Calculated properties

In experiments on GaSb (sphalerite, F-43m), the density is 5.619 g/cm³. wurtzite GaSb (space group P63mc) was studied in DFT-PBE, where its density equals 5.313 g/cm³, its average distance from each atom to its closest neighbor equals 2.686 Å, its a-axis lattice constant equals 4.377 Å, its lattice constant c equals 7.215 Å and its avg. NN distance at the Ga site (4 neighbors) equals 2.689 Å. Within rev-vdW-DF2, 2H-CrSe2 ((0001) plane strained biaxially by +2%) is found to have a cell volume per atom of 19.3 A^3/atom. Within RPBE, hcp Li (space group P63/mmc, hexagonal) ([11-20], [1-100] shear strain component = +3.6%) is found to have a near-Fermi-level density of states (DOS, window half-width ≈ 0.2 eV) of 0.487 states/eV per atom, an average Fermi velocity of 7.721 10⁵ m/s, an energy relative to the unstrained structure of 0.661 meV atom⁻¹ and a shearing stress of 0.241 GPa. In experiments on SnBaO3 (Pm-3m), the bulk modulus is 145.87 GPa (ceramic, 298 K, 95% dense, derived from measured E and G). Within PET-OMAD-S (machine-learned potential), cubic SnBaO3 (space group Pm-3m, cubic) is found to have a compression modulus of 146 GPa. Within LAK, Be3InPBi2 (space group P-6m2, hexagonal) (remark: doubtful: it includes the strain energy of another functional's geometry) is found to have a formation energy per atom of 0.25 eV per atom. Within DFT-r2SCAN, VReS4 (space group P-3m1, trigonal) is found to have a net magnetic moment μ of 0.20 μB per atom. NdSb (space group I4/mmm, tetragonal) ([100], [001] shear strain component = +1.5%) was studied in DFT-PBEsol, where its average distance from each atom to its closest neighbor equals 3.152 Å, its shortest center-to-vertex distance in the Sb coordination polyhedron equals 3.152 Å and its first-shell Sb bond distance (max.) equals 3.158 Å. ordered In0.5Ga0.5Sb (space group Cm, monoclinic) (P1-type ordering) was studied in MACE-MPA-0 (machine-learned potential), where its VRH shear modulus G equals 21.28 GPa, its Young's modulus E in the Hill approximation equals 55.11 GPa, its ν_H equals 0.295, its H_V (empirical estimate) equals 3.213 GPa, its speed of sound (longitudinal, polycrystalline) equals 3.676 km/s and its transverse sound velocity v_t of the polycrystalline aggregate equals 1.983 km/s. Experimentally, Nb3Sb (Pm-3n) has a volume of 18.19 Å³/atom (diffraction). Cr3Si-type Nb3Sb was studied in DFT-PBE, where its cell volume per atom equals 18.7 A^3/atom. Within rev-vdW-DF2, InGa2B3P6 (space group P3m1, trigonal) is found to have a density of 3.912 g/cm³, an average distance from each atom to its closest neighbor of 2.197 Å, an a-axis lattice constant of 3.328 Å, a lattice constant c of 20.92 Å and an avg. NN distance at the In site (6 neighbors) of 2.710 Å. FeGeSi (space group Ima2) (no spin) was studied in DFT-PBEsol, where its cell volume per atom equals 12.8 A^3/atom. ordered AlTe0.25Se0.25S0.5 (space group P3m1, trigonal) was studied in r2SCAN+D3(BJ)+SOC, where its formation energy per atom equals -0.78 eV per atom. Within DFT (LDA), InGaSe2 (space group R3m) is found to have a wavenumber of the lowest-lying optical phonon at the Brillouin zone centre (negative if imaginary) of 47.57 cm-1. Within PET-OMAD-S (machine-learned potential), beta-Sn (space group I41/amd) (-0.8% uniaxial strain along [110]) is found to have a wavenumber of the lowest-lying optical phonon at the Brillouin zone centre (negative if imaginary) of 40.45 cm-1. As measured, TiSrO3 (cubic perovskite) has a band gap of 3.25 eV (indirect). Within DFT-HSE06, TiSrO3 (space group P4mm, tetragonal) is found to have a theoretical electronic band gap of 3.28 eV. InFeCsF6 (space group Imma, orthorhombic) was studied in PBE+U, where its formation energy per atom equals -2.86 eV per atom.